DFT results

* CdMg4S3Se2 (R3m): DFT-LDA ΔHf -1.26 eV atom⁻¹
* In2Ga2PSb3 (Amm2), +2.4% biaxial strain in the (001) plane: DFT (PBEsol) volume 29.8 Å^3/atom
* Hf2GeO6 (I4/mmm), at 8 GPa: DFT (PBEsol) a 3.480 Å, c-axis length 14.79 Å, density ρ 9.746 g/cm3, mean NN distance 2.120 Å, mean distance d_avg of the 8 nearest atoms from the Ge site 2.098 Å
* cupric tungstate (P-1), ε_[010] = +0.5%, uniaxial: DFT (PBE) (remark: doubtful) magnetic moment 0.17 μB/atom
* MoSeTe (P-3m1), (0001)-plane biaxial strain: -2.4%: PET-OMAD-S+D3(BJ) (machine-learned potential) energy difference ΔE with respect to the unstrained lattice 14.39 meV per atom, average in-plane stress (tensile positive) -4.813 GPa
* Sn-Mg-In compound Sn2MgIn (Fm-3m), constrained to the Sn2AuIn lattice: DFT (PBE) calculated band gap 0.00 eV
* Ag-Hg compound Ag2Hg (P6/mmm): PBE+D3(BJ) ΔHf 0.09 eV atom⁻¹
* Ta-Mn-Al compound TaMn2Al (Fm-3m): DFT (PBE) average DOS within approximately ±0.2 eV of the Fermi level 0.780 states/eV per atom, average band velocity magnitude at EF 2.215 10⁵ m/s, spin polarization P close to the Fermi level -96.93 %, largest local magnetic moment (spin contribution) 1.146 μB
* Co2Ni2SiGe3 (Pm): PET-OMat-S (machine-learned potential) ΔHf -0.31 eV atom⁻¹
* palladium niobium selenide Pd3Nb2Se8 (Pbam), (001)-plane biaxial strain: +1%: DFT (PBEsol) electron band mass 0.45 m_e
* tungsten molybdenum silicide W2MoSi6 (C222), (100)-plane biaxial strain: -1.6%: r2SCAN meta-GGA energy difference ΔE with respect to the unstrained lattice 12.35 meV per atom, average in-plane stress (tensile positive) -9.443 GPa
* HfSiO4 (I41md): PET-MAD-S 1.6+D3(BJ) (machine-learned potential) volume 10.1 Å^3/atom [experimental value: HfSiO4 (I41/amd): volume = 10.73 Å³/atom (diffraction)]
* La2Mn2O3Se2 (I4/mmm), spins ferromagnetic: HSEsol magnetic moment 1.11 μB/atom
* cristobalite-like germanium(IV) selenide (I-42d): DFT (PBEsol) a 5.787 Å, c-axis length 9.611 Å, density ρ 4.758 g/cm3, mean NN distance 2.377 Å, distance from germanium to the closest atom in its first coordination shell 2.377 Å, distance from germanium to the furthest atom in its first coordination sphere 2.377 Å [experimental value: a = 5.731, c = 9.691 Å (powder X-ray diffraction); GeSe2 (amorphous): density = 4.16 g/cm³ (293 K)]
* Fe-Co compound Fe5Co2 (Fmmm), (001)-plane biaxial strain: +1.2%: DFT (PBE) average DOS within approximately ±0.2 eV of the Fermi level 0.813 states/eV per atom, spin polarization P close to the Fermi level -19.63 %, largest local magnetic moment (spin contribution) 2.666 μB, energy difference ΔE with respect to the unstrained lattice 3.166 meV per atom, average in-plane stress (tensile positive) 3.719 GPa
* vanadium tin selenide VSnSe4, two-dimensional structure, biaxially strained in plane by -0.8%: SevenNet-0 (machine-learned potential) energy difference ΔE with respect to the unstrained lattice 0.707 meV per atom, mean normal membrane stress (tension positive) -0.366 N/m
* Zn6SSe3Te2 (P3m1), at 3 GPa: DFT (PBE) a 4.058 Å, c-axis length 19.89 Å, density ρ 5.365 g/cm3, mean NN distance 2.442 Å, distance from tellurium to the closest atom in its first coordination shell 2.563 Å, distance from tellurium to the furthest atom in its first coordination sphere 2.620 Å
* SnGe2O6 (C2), C2 order with 67% unlike pairs: MACE-MPA-0 (machine-learned potential) volume 15.7 Å^3/atom
* elemental iron (Fm-3m): SCAN average DOS within approximately ±0.2 eV of the Fermi level 0.932 states/eV per atom, average band velocity magnitude at EF 3.540 10⁵ m/s, spin polarization P close to the Fermi level -54.81 %
* hafnium niobium oxide HfNbO4 (P21212): r2SCAN meta-GGA density ρ 7.739 g/cm3, mean NN distance 1.995 Å, a 4.799 Å, b-axis lattice constant 5.252 Å, c-axis length 5.711 Å, mean distance d_avg of the 6 nearest atoms from the Nb site 2.059 Å
* Si5GeN8 (Cc): DFT (PBE) electron band mass 0.49 m_e
* lead cadmium sulfide PbCd2S3 (Imm2): DFT (PBE) volume 29.6 Å^3/atom
* PtHgIn (P3m1), -3.6% biaxial strain in the (0001) plane, other dimensions held: WC calculated band gap 0.00 eV
* indium monoantimonide (R-3m), at 2 GPa: revTPSS calculated band gap 0.00 eV [experimental value: InSb (sphalerite, F-43m) at ambient pressure: band gap = 0.17 eV (300 K, direct)]